Within vdW-DF-cx, WMo2O8 [P-3m1] (+1.5% biaxial strain in the (0001) plane) (remark: doubtful: it relaxed to a cell whose proportions differ from the given one's by over 8%) is found to have a V/N of 14 Å³/atom.
Hf3Se2 [I4/mmm] was studied in HSE06+D3(BJ), where its V/N equals 20 Å³/atom.
Within PET-OMat-S (machine-learned potential), CrTiCN [R3m] (at 7.5 GPa) is found to have a V/N of 9 Å³/atom.
Within PET-OMat-S (machine-learned potential), CuIn4 [Pm-3m] is found to have a V/N of 27 Å³/atom.
CoNi2Ga [P4/mmm] (-3% uniaxial strain along [001]) was studied in GGA-PBEsol, where its V/N equals 11 Å³/atom.
Within CAM-B3LYP+SOC, HgZn3Se2Te2 [R3m] (-1% uniaxial strain along [1-100]) is found to have a V/N of 27 Å³/atom.
Within DFT-LDA, CsI3 (caesium triiodide) [R-3m] is found to have a V/N of 43 Å³/atom. Experimentally, CsI3 (Pnma) has a volume of 47.45 Å³/atom (diffraction).
Cs2K2BeBi2 [R3m] was studied in PET-OMat-S (machine-learned potential), where its V/N equals 50 Å³/atom.
SrTiN2 [P4/nmm] was studied in GGA-PBEsol, where its V/N equals 14 Å³/atom.
Within GGA-PBEsol, Ni4Al3In5 [P-43m] is found to have a V/N of 18 Å³/atom.
Within PET-OMAD-S (machine-learned potential), Ta8AlGaGe2 [P422] (-2.4% biaxial strain in the (001) plane) is found to have a V/N of 16 Å³/atom.
Zn8S5Te3 [P3m1] was studied in GGA-PBEsol, where its V/N equals 22 Å³/atom.
Within HSE, Cs2MgCdBr6 [Fm-3m] is found to have a V/N of 33 Å³/atom.
Within SOGGA, In2Al2N3As [Pm] (-2% biaxial strain in the (001) plane) is found to have a V/N of 15 Å³/atom.
Within GGA-PBEsol, Mg2ScPd3 [P4/mmm] is found to have a V/N of 16 Å³/atom.
Within HSE, SrMgGa4 [P-6m2] is found to have a V/N of 21 Å³/atom.
Cd3Hg2S4Te [Imm2] (+1.5% biaxial strain in the (100) plane) was studied in r²SCAN, where its V/N equals 28 Å³/atom.
Within r²SCAN, MgZnO2 [P4/nmm] (+1.5% uniaxial strain along [100]) is found to have a V/N of 10 Å³/atom.
Within r²SCAN, BaPbSe2 [R-3m] is found to have a V/N of 33 Å³/atom.
Within DFT-LDA, T′-lanthanum copper oxide (+1% biaxial strain in the (110) plane) is found to have a V/N of 14 Å³/atom. Experiment gives unstrained La2CuO4 (Cmce) a volume of 13.63 Å³/atom (diffraction).
Within PET-MAD-S 1.6+D3(BJ) (machine-learned potential), MgCd3Te4 [Pmm2] is found to have a V/N of 34 Å³/atom.
K2PtSe2 [Immm] was studied in r²SCAN, where its V/N equals 27 Å³/atom.
Within vdW-DF2, L12 Fe3Ga (+1% biaxial strain in the (001) plane) is found to have a V/N of 13 Å³/atom. As measured, unstrained Fe3Ga (Pm-3m) has a volume of 12.45 Å³/atom (diffraction).
TaMoVCrC2 [P4mm] (-2% uniaxial strain along [110]) was studied in r²SCAN, where its V/N equals 11 Å³/atom.